Computed values

## D03 LaMg3
PBE results
remark: doubtful
Fermi-surface average of v_F: 5.343 10⁵ m/s

## rock-salt lead selenide
PBE results
volume per atom: 29.9 A^3/atom
experiment: volume 28.67 Å³/atom (298 K, diffraction)